Calculated properties

CdAs2O6 (No. 162) by HSE06 → theoretical minimum direct band gap 4.64 eV
Sr2Ga2S5 (Pbca) by AMSET (on r2SCAN's bands) → electron mobility in the photodiode 7.6 cm²/(V s), photodiode hole mobility μ_h 7.5 cm²/(V s)
B3 AlSb by r2SCAN+rVV10, Reuss's bound at 300 K → Reuss bulk modulus at 300 K from dispersion-corrected r2SCAN 56.3 GPa; vs experimental value: bulk modulus 58.2 GPa (zincblende)
Sb4S3 (No. 62) by r2SCAN+D4 → highest Γ-point phonon frequency without LO–TO splitting 342 cm^-1, frequency ω of the phonon with the highest infrared intensity 336 cm^-1, relative contribution of the strongest band to the total infrared intensity 22 %, integrated molar absorption coefficient of the strongest IR line 178 km/mol per formula unit, ΣI_IR/V (all modes) 3.64 km/mol per Å³
CuCo8Hf3 (No. 160) by r2SCAN+DMFT at 600 K with a fixed double counting → relative change in resistivity for a tenfold reduction in the assumed scattering rate 66 %
TiSCl (No. 59), (013) slab by r2SCAN+rVV10 → work function 5.3 eV
InAsSe (Pnma) by vdW-DF-cx → ρ 5.76 g/cm³, formation energy ΔE_cp relative to the most competing phases 45 meV/atom
Ta2CrO6 (No. 14), gap: HSE06, wavelength: 193, thickness: 500 by r2SCAN+U with independent particles and HSE06's gap, at long wavelengths → static refractive index in the independent-particle approximation 2.60, Δn(ω→0) in the IPA 0.223
CaCuAl4 (Cmcm) by r2SCAN+rVV10 → modulus of rigidity 58 GPa, Young modulus 139 GPa
Zr3SnO8 (P2) by r²SCAN → modulus of rigidity 64 GPa, Young modulus 169 GPa
Ga2Mg5 (No. 72), wavelength: 633, thickness: 10 by r²SCAN → lowest plasma energy E_p over electric-field directions 5.01 eV, median-to-maximum ratio of the plasma frequencies along the three principal axes 0.96, optical reflectivity at a wavelength of 633 nm 75 %, −ε′/ε″ (633 nm) 0.55, lightness index L* 90, redness (a*) 1
delafossite AlAgO2 (No. 166), bands: hse06, direction: fastest, kelvin: 300, field: 300, length: 50, deformation: 0.5 by ensemble Monte Carlo (on r2SCAN's valleys corrected by HSE06, with an input set by hand) (remark: with an input chosen by hand, still rising where the simulation ends) → peak drift velocity v_p of electrons 2.47 10⁷ cm/s
Cu2O3 (R-3c) by Boltzmann equation in r2SCAN+U (remark: without scattering by spins) → κ_lat anisotropy ratio (max/min) at 300 K from BTE calculations using r2SCAN with a Hubbard U correction 1.15, lowest directional κ_L at 300 K (r2SCAN+U, phonon BTE) 30.66 W m⁻¹ K⁻¹, isotropically averaged lattice contribution to the thermal conductivity at 300 K (DFT+U, r2SCAN functional) 32.2 W m⁻¹ K⁻¹
olivine-type Cd2GeO4 by r²SCAN (remark: without LO-TO splitting) → highest optical phonon frequency at Γ 750 cm^-1
Ta2CoO6 (No. 136) by r2SCAN+U → formation energy -2.8 eV per atom
2H-TaS2 by r2SCAN, with independent particles → Im(ñ) of the film at 365 nm 1.03, n_film(365 nm) 3.44
Li2Pt3Ge (P4332), start: r²SCAN by G0W0 from r2SCAN → hot-electron lifetime at 2 eV (G0W0) 9.8 fs, mean free path for inelastic scattering of 2 eV electrons at the G0W0 level 5.6 nm, quasihole lifetime at 2 eV from one-shot GW 6.3 fs, G0W0 hole inelastic mean free path at 2 eV 0.9 nm, mean free path for inelastic scattering of 5 eV electrons at the G0W0 level 1.0 nm
EuBr2 (No. 225) by r²SCAN → net magnetization 2.3 μ_B/atom
BiCuCa (No. 194) by r²SCAN → ρ 6.97 g/cm³, formation energy ΔE_cp relative to the most competing phases 51 meV/atom, E_coh 3.33 eV per atom, electronic density of states at the Fermi level N(E_F) 0.03 per eV per atom
AlZnAsSe (No. 160) by Boltzmann equation in r2SCAN → directionally averaged lattice thermal conductivity κ_L at 300 K from the r2SCAN phonon BTE 18.25 W m⁻¹ K⁻¹, lowest directional κ_L at 300 K (r2SCAN, phonon BTE) 16.26 W m⁻¹ K⁻¹, highest-to-lowest directional ratio of lattice thermal conductivity κ_l at 300 K obtained by solving the BTE with r2SCAN force constants 1.18, mean relative spectral width of the phonon modes at 300 K from Boltzmann transport theory at the r²SCAN level 0.68 %, wave-like tunneling fraction of the lattice thermal conductivity at 300 K from the Boltzmann transport equation with r2SCAN 0.30 %
AlSc2Si (No. 38) by r²SCAN → ρ 3.07 g/cm³, formation energy ΔE_cp relative to the most competing phases 55 meV/atom, E_coh 4.74 eV per atom, electronic density of states at the Fermi level N(E_F) 0.58 per eV per atom
Hf4CO (P21/c) by r2SCAN, from the optical spectrum → intraband plasma frequency 2.93 eV
Bi2Ag4O5 (No. 52) by r2SCANh → theoretical energy band gap 2.8 eV
Fe2Ir (I4/mmm) by r²SCAN → formation energy -0.2 eV per atom
Co4La8Sr (No. 87) by r²SCAN → ρ 5.75 g/cm³, formation energy ΔE_cp relative to the most competing phases 86 meV/atom, E_coh 3.98 eV per atom, electronic density of states at the Fermi level N(E_F) 0.87 per eV per atom
Bi2SbTe3 (No. 164) by HSE06+D3 → ρ 8.06 g/cm³, formation energy ΔE_cp relative to the most competing phases 7 meV/atom
Al2Co3B2 (No. 65) by r2SCAN, from the optical spectrum → intraband plasma frequency 4.05 eV
ScCuBa2O4 (No. 123) by a thermal average over PBEsol's bands (fitted to HSE06's) → n-type conductivity effective mass from HSE06 bands 1.505 m_e
YBiAs2O8 (No. 119) by r²SCAN → κ_L along a at 300 K (BTE, r2SCAN) 4.54 W m⁻¹ K⁻¹, BTE-calculated b-direction phonon thermal conductivity κ_ph at 300 K in r2SCAN 4.54 W m⁻¹ K⁻¹, r2SCAN BTE lattice thermal conductivity along c at 300 K 6.75 W m⁻¹ K⁻¹, r2SCAN BTE mean free path Λ_50 at 50% thermal conductivity accumulation at 300 K 27.7 nm, direction-averaged phonon thermal conductivity of the isotopically pure crystal at 300 K from the Boltzmann transport equation with r2SCAN 5.28 W m⁻¹ K⁻¹, Γ_4ph/Γ_total of heat-carrying phonons at 300 K (r2SCAN, BTE) 8.3 %
YSc3S6 (R-3) by DD-RSH-CAM with spin-orbit coupling → theoretical DD-RSH-CAM direct–fundamental gap difference E_g,dir − E_g 0.00 eV
Mo2C (No. 162) by r²SCAN → bulk modulus 311 GPa; vs experimental value: Mo2C (Pbcn): bulk modulus 307 GPa (by high-pressure x-ray diffraction)
Sc2YO4 (No. 63) by r²SCAN → ρ 4.86 g/cm³, formation energy ΔE_cp relative to the most competing phases 32 meV/atom, E_coh 7.01 eV per atom, electronic density of states at the Fermi level N(E_F) 0.14 per eV per atom